First-principles data

| formula | space group | system | functional | remark | volume per atom [Å³/atom] | measured |
|---|---|---|---|---|---|---|
| trigonal Se | - | at 3 GPa | PBE+D3(BJ) | - | 22.3 | Se (P3221) at ambient pressure: volume 27.10 Å³/atom (diffraction) |
| YScGaN₃ | Imm2, orthorhombic | - | optB88-vdW | - | 12.2 | - |
| Ru3PtPdNi | Pmm2 | -1% biaxial strain in the (001) plane | DFT (PBE) | - | 13.8 | - |
| NaGd₃F₁₀ | Fm-3m, cubic | - | PBE+U | - | 14.8 | - |
| wurtzite ZnS | P6₃mc, hexagonal | initial structure: wurtzite | PET-MAD-S 1.6 (machine-learned potential) | - | 19.6 | volume 19.81 Å³/atom (diffraction) |
| ZrO₂ | P4₂/nmc, tetragonal | - | MACE-MPA-0 (machine-learned potential) | - | 11.8 | volume 11.13 Å³/atom (diffraction) |
| Ge₂OF₅ | C2/m, monoclinic | - | DFT (PBEsol) | - | 11.5 | - |
| stannite Cu₂CdSnS₄ | - | - | LDA+U | - | 20.2 | - |
| quartz (SiO₂) | P3₂21, trigonal | - | r2SCAN meta-GGA | - | 12.6 | volume 12.56 Å³/atom (298 K, diffraction) |
| K₄CdP₂ | R-3m, rhombohedral | ε_[11-20] = -0.8%, uniaxial | DFT (PBEsol) | - | 34.9 | - |
| rock-salt TlCl | Fm-3m, cubic | - | PET-OMAD-S (machine-learned potential) | - | 31.7 | TlCl (Pm-3m): volume 29.68 Å³/atom (diffraction) |
| LaLuSc₂O₆ | R3, rhombohedral | - | RPBE | - | 15.1 | - |
| Pb₂TeS | P4/mmm, tetragonal | - | DFT-LDA | - | 28.6 | - |
| Sc₃Ta₂N₃O₄ | I-4m2, tetragonal | - | MACE-MPA-0 (machine-learned potential) | - | 12.5 | - |
| Ba₂TaRuO₆ | P4/mmm, tetragonal | ε_[100] = -3%, uniaxial | DFT (PBEsol) | doubtful | 13.0 | - |
| delta-TiH₂ | - | ε_[111] = -1.2%, uniaxial | PET-MAD-S 1.6 (machine-learned potential) | - | 7.2 | unstrained TiH2 (Fm-3m): volume 7.42 Å³/atom (diffraction) |
| BaSr₂Ge₃O₉ | P4/mmm, tetragonal | (110) biaxial strain, ε = +3% | DFT (PBEsol) | - | 11.9 | - |
| LuMn₄Al₈ | I4/mmm, tetragonal | - | r2SCAN meta-GGA | - | 14.1 | - |
| Y₃Ni₂Si₃ | Cmcm, orthorhombic | - | DFT (PBE) | - | 18.2 | - |
| RuW₇ | Im-3m, cubic | - | DFT (PBEsol) | - | 15.4 | - |
| Ag₃Cu₃Sn₂ | Pmm2, orthorhombic | at 2.5 GPa | AM05 | - | 16.0 | - |
| WMo5 | C2/m | +1% biaxial strain in the (100) plane | MACE-MPA-0 (machine-learned potential) | - | 15.9 | - |
| W2MoSi6 | C222 | -1% biaxial strain in the (001) plane | r2SCAN meta-GGA | - | 13.1 | - |
| In₂AlNAs₂ | Imm2, orthorhombic | - | DFT-LDA | - | 20.6 | - |
| GeSi₃O₈ | C2, monoclinic | ε_[010] = -0.5%, uniaxial | RPBE | - | 15.8 | - |
| CsCl-type RuZr | - | - | DFT (PBEsol) | - | 16.9 | volume 17.21 Å³/atom (diffraction) |
| rock-salt TiC | Fm-3m, cubic | at 3 GPa | GFN1-xTB (tight binding) | - | 9.7 | TiC (Fm-3m) at ambient pressure: volume 10.13 Å³/atom (diffraction) |
| h-MgO | - | - | rigid-ion Morse (force field) | - | 11.3 | MgO (Fm-3m): volume 9.33 Å³/atom (diffraction) |
| defect chalcopyrite CdGa₂Se₄ | - | - | PET-OMAD-S (machine-learned potential) | - | 25.3 | volume 25.28 Å³/atom (diffraction) |
| Lu2RuFeSi2 | P-4m2 | - | DFT (PBEsol) | - | 17.1 | - |
| Ca₂Mg₂Fe₉O₁₇ | P1, triclinic | - | PBE+U | - | 11.6 | - |
| tausonite (SrTiO₃) | - | - | DFT (PBE) | - | 12.2 | volume 11.91 Å³/atom (diffraction) |